Calculated properties

Within r²SCAN, MgAl2 (space group Fd-3m) is found to have an average volume per atom of 18.4 Å3/atom.
Y3Mg3RuCl (space group P4/nmm) was studied in r²SCAN+rVV10, where its average volume per atom equals 23.9 Å3/atom.
K2PdCl4 (space group P4/mmm) was studied in PBE, where its average volume per atom equals 31.0 Å3/atom. Experiment gives K2PdCl4 (P4/mmm) a volume of 28.77 Å³/atom (diffraction).
Cr2(CN2)3 (space group R-3c) was studied in r²SCAN, where its average volume per atom equals 11.1 Å3/atom.